Pd6AgAu (#12) by DFT-r2SCAN -> shear modulus of elasticity 47.0 GPa, Young's modulus E 129 GPa, ν 0.37, mass per unit volume 12.6 g cm⁻³, bulk modulus B 168 GPa, A^U 1.6
Y5ScCu4 (#123) by DFT-r2SCAN -> shear modulus of elasticity 35.9 GPa, Young's modulus E 91.2 GPa, ν 0.27, mass per unit volume 5.47 g cm⁻³, bulk modulus B 65.8 GPa, A^U 0.03
LaZn13 (#226) by DFT-r2SCAN -> shear modulus of elasticity 49.3 GPa, Young's modulus E 126 GPa, ν 0.28, mass per unit volume 7.51 g cm⁻³, bulk modulus B 93.6 GPa, A^U 0.04
γ-MnO(OH) by r²SCAN+U -> shear modulus of elasticity 70.5 GPa, Young's modulus E 174 GPa, ν 0.23, mass per unit volume 4.28 g cm⁻³, bulk modulus B 104 GPa, A^U 0.50 [experiment: density = 4.3 g/cm³ (monoclinic, 298 K), bulk modulus = 91 GPa (powder, high-pressure X-ray diffraction to 10.1 GPa)]